Calculated properties

zinc metagermanate ilmenite, +3% equibiaxial strain in (11-20) by r2SCAN (remark: doubtful: a label or description may not fit the structure that was computed) → static dielectric constant 16
Na2LiTlI4 [Cmmm], +1% biaxial strain in the (010) plane by r2SCAN → static dielectric constant 16
Ca1 O6 Pb1 Ti2 [Pmm2] by PBEsol (remark: doubtful: two programs disagree under PBEsol) → static dielectric constant 26 [measured: Ca0.50Pb0.50TiO3 (alloy): static permittivity = 525 (298 K, approximate, ~80 nm thick polycrystalline film)]
Ca6 S5 Se1 [C2/m], -3% uniaxial deformation along [100] by r2SCAN → static dielectric constant 11
B2 C1 Se1 [I-42d] by PBEsol (remark: doubtful) → static dielectric constant 10
SrV2O6 [C2/m], +0.8% biaxial strain in the (010) plane by r2SCAN+D3(BJ) → static dielectric constant 21
Au1 C2 Li1 [P-6m2] by r2SCAN → static dielectric constant 8
Cd1 Se4 Te1 Zn4 [Imm2] by PBEsol (remark: doubtful) → static dielectric constant 11
In4SnO8 [C2/m], -0.8% uniaxial strain along [001] by r2SCAN → static dielectric constant 10
Cd1 Mg1 S6 Si2 [R3] by PBEsol → static dielectric constant 16
MgHfIrTl [F-43m] by PBEsol (remark: doubtful) → static dielectric constant 37
trilithium arsenate [I-42m] by PBEsol → static dielectric constant 6
Cu2ScInW4O16 [C2] by PBEsol (remark: doubtful) → static dielectric constant 21
LiTiIrSn [F-43m] by r2SCAN → static dielectric constant 31
Rb2 S4 Sc1 Y1 [P-3m1] by r2SCAN+D3(BJ) → static dielectric constant 12
I4 Na2 Pb1 [Cmmm], +2.4% equibiaxial strain in (001) by r2SCAN → static dielectric constant 10
B4N3P [Cm] by PBEsol (remark: doubtful) → static dielectric constant 9
In1 O6 Sc1 Zn3 [R3m], at 8 gigapascals by PBEsol → static dielectric constant 12
Be1 Cd4 S5 [I-4m2] by PBEsol (remark: doubtful) → static dielectric constant 10
ScInY2N4 [Cm] by PBEsol (remark: doubtful) → static dielectric constant 57
As1 B2 P1 [I-42d] by r2SCAN+D3(BJ) → static dielectric constant 9
cesium astatide [Pm-3m] by PBEsol → static dielectric constant 8
Be2 Ge1 P4 Sn1 [I-4] by PBEsol (remark: doubtful) → static dielectric constant 13
NaGeCl3 [R3c], +1.5% biaxial strain in the (0001) plane by r2SCAN+D3(BJ)-ATM → static dielectric constant 5
9R perovskite barium metasilicate, +1.2% equibiaxial strain in (11-20) by PBEsol → static dielectric constant 25 [measured: unstrained BaSiO3 (P212121): static permittivity = 11.1 (polycrystal, 92.4% dense, Hakki-Coleman resonator)]
potassium niobium oxide [Amm2], -1.6% equibiaxial strain in (010) by PBEsol → static dielectric constant 51 [measured: unstrained KNbO3 (perovskite, Amm2): static permittivity = 700 (298 K)]
InHCl2 [R-3m] by LDA → static dielectric constant 22
RbSbTe2 [R3m] by PBEsol (remark: doubtful) → static dielectric constant 34
Lu1 Na1 Po2 [R-3m], +1.6% uniaxial deformation along [11-20] by PBEsol (remark: doubtful) → static dielectric constant 18
Al3 N4 Y1 [R3m] by PBEsol → static dielectric constant 12
Ba1 I1 O6 Rb1 Sr1 [R3], using the CsBaSrO6I cell parameters by PBEsol → static dielectric constant 10
ordered Ge0.2Si0.8C [I-4m2] by PBEsol → static dielectric constant 11